Calculated properties

When TaN (P-6m2) is measured, the bulk modulus is 369 GPa (powder, synchrotron XRD in a diamond anvil cell to 41 GPa). At the DFT (PBE) level, θ-tantalum(III) nitride shows an incompressibility of 339 GPa. According to PET-OMat-S (machine-learned potential), Hf₂Ti₂N₃ in #160 has an incompressibility of 202 GPa. According to PET-OMAD-S (machine-learned potential), K4ZnSbAs in R3m has an incompressibility of 14 GPa. According to MACE-MPA-0 (machine-learned potential), SrAg2ZrSn2 in R3m has an incompressibility of 64 GPa. According to SevenNet-0+D3(BJ) (machine-learned potential), TiSnS₄ in #156 has an incompressibility of 38 GPa. At the DFT (PBEsol) level, FePt2Pd in P4/mmm (remark: not the ground state) shows an incompressibility of 237 GPa. At the PET-OMat-S (machine-learned potential) level, FeCo₂Pt₄ in #166 shows an incompressibility of 198 GPa. At the PET-OMAD-S (machine-learned potential) level, TiGe in #194 shows an incompressibility of 89 GPa.